| Formula | Symmetry | Case | Method | Remark | Result | experiment |
|---|---|---|---|---|---|---|
| triclinic KSbSe2 | P-1, #2 | geometry: r2SCAN-rVV10 | DD-RSH-CAM with spin-orbit coupling | - | calculated least direct gap 2.41 eV | - |
| cubic EuOs4Sb12 | Im-3, #204 | - | r2SCAN0 | in its own antiferromagnetic order | net magnetic moment 0.00 μB/atom | saturation moment per atom 0.3529 μB (1.8 K, magnetisation) |
| CsCl-type TiRu | - | - | PBE | - | volume 14.6 Å³/atom | volume 14.47 Å³/atom (diffraction) |
| orthorhombic Sr2Si5N8 | Pmn21, #31 | - | revPBE+D3 | - | lattice constant a 5.699 Å; lattice constant b 6.794 Å; lattice constant c 9.334 Å | - |
| huanzalaite (magnesium tungsten oxide) | - | - | B3LYP | without LO-TO splitting | highest zone-center phonon frequency 919 cm-1 | highest zone-centre phonon 916.8 cm⁻¹ (wolframite, 298 K, highest Raman-active mode, Ag; infrared modes not listed, Raman spectroscopy) |
| hexagonal LaBr3 | P63/m | - | PBE+D3 | - | lattice constant a 7.931 Å; lattice constant c 4.496 Å | a = 7.971, c = 4.522 Å |
| Th3P4-type La3Te4 | - | - | LAK | - | longitudinal speed of sound 3.09 km/s; transverse speed of sound 1.28 km/s; Debye temperature 132 K | Debye temperature 205 K (calorimetric, low-temperature heat capacity) |
| bromargyrite (silver(I) bromide) | - | - | optB88-vdW | - | TO phonon at Γ 83.4 cm⁻¹ | zone-centre TO phonon 79 cm⁻¹ (NaCl type) |
| α-SnS | Pnma | - | r2SCAN | - | calculated band gap 1.18 eV | band gap 1.09 eV (300 K, indirect) |
| tetragonal LTB (Li2B4O7) | I41cd, #110 | - | MS2 | - | elastic constant C33 43.6 GPa; elastic constant C44 58.0 GPa; elastic constant C66 59.2 GPa | C33 55.4 GPa (tetragonal), C44 57.3 GPa (tetragonal), C66 46.4 GPa (tetragonal) |
| orthorhombic barium manganese fluoride (BaMnF4) | Cmc21, #36 | - | r2SCAN+U | - | bulk modulus 58 GPa | - |
| spinel cadmium chromium selenide | Fd-3m, #227 | - | revTPSS | - | bulk modulus 71 GPa | bulk modulus 81 GPa (powder, 300 K, synchrotron XRD in helium) |